First-principles data

ZnSeO3 (Pbca) was studied in B3LYP, where its calculated direct band gap equals 5.97 eV.
Ba3NiSb2O9 (P63mc) was studied in r²SCAN0, where its lattice parameter a equals 5.766 angstrom and its c lattice constant equals 14.228 angstrom. As measured, it has a = 5.837, c = 14.392 Å (hexagonal elpasolite, X-ray diffraction).
Tl$_{2}$Te$_{3}$ (Cc) was studied in MS2, where its calculated direct band gap equals 0.65 eV. When Tl2Te3 (C2/c) is measured, the band gap is 0.7 eV.
Within evGW0, cubic BAs (with r2SCAN cell and atomic positions) is found to have a calculated direct band gap of 4.37 eV. When it is measured, the smallest direct gap is 4.12 eV (zinc blende, 300 K, spectroscopic ellipsometry).